Compound & Symmetry & Case & experiment & Theory & Remark & Result \\
\hline
NiO8Cl2 & - & sheet & - & hybrid DFT (HSE06) & - & net magnetic moment μ 0.18 μ_B/atom \\
SeTeV & - & 2D form, on the lattice of NbTeSe & - & MACE-MPA-0 (machine-learned potential) & without LO-TO splitting & maximum zone-center phonon frequency (no LO-TO splitting) 259 1/cm \\
GeSSe & - & 2D form, +4% biaxial strain in its plane & - & PBE+D3(BJ)-ATM+SOC & doubtful & CBM depth below vacuum 6.09 eV \\
FeLaNaO$_{6}$Ta & F-43m & at 6 GPa & - & DFT (PBEsol) & doubtful & degree of spin polarisation around E$_{F}$ -100 %; largest local spin magnetic moment μ$_{spin}$ 0.902 Bohr magnetons \\
CdMgTe2 & P3m1 & - & - & mBJ & - & hole conductivity effective mass (directional harmonic mean) 0.445 m₀ \\
hexagonal diamond elemental silicon & - & - & Si (Fd-3m): volume = 20.02 Å³/atom (diffraction) & DFT (PBEsol) & - & V/N 20.0 A^3/atom \\
O$_{5}$Pb$_{2}$Te & C2/m & - & - & LAK & - & hole conductivity effective mass (directional harmonic mean) 1.520 m₀ \\
double perovskite Br$_{6}$Cs$_{2}$CuIn & - & - & - & DFT-LDA & - & V/N 28.8 A^3/atom \\
As$_{2}$GaIn$_{2}$Sb & Imm2 & - & - & SevenNet-0 (machine-learned potential) & - & formation enthalpy -0.21 eV per atom \\
GaNi$_{2}$Ru & Fm-3m & - & - & DFT (PBE) & - & average DOS within approximately ±0.2 eV of the Fermi level 1.428 states/eV per atom; average Fermi velocity 1.668 10⁵ m/s; degree of spin polarisation around E$_{F}$ -45.41 %; largest local spin magnetic moment μ$_{spin}$ 0.706 Bohr magnetons \\
TaC & F-43m & +6.75% shear strain between [001] and [110] & - & WC & - & average DOS within approximately ±0.2 eV of the Fermi level 0.375 states/eV per atom; average Fermi velocity 6.715 10⁵ m/s \\
CoCuNiSn & F-43m & - & - & r2SCAN+rVV10 & - & average DOS within approximately ±0.2 eV of the Fermi level 0.645 states/eV per atom; average Fermi velocity 4.711 10⁵ m/s; degree of spin polarisation around E$_{F}$ -43.62 %; largest local spin magnetic moment μ$_{spin}$ 1.584 Bohr magnetons \\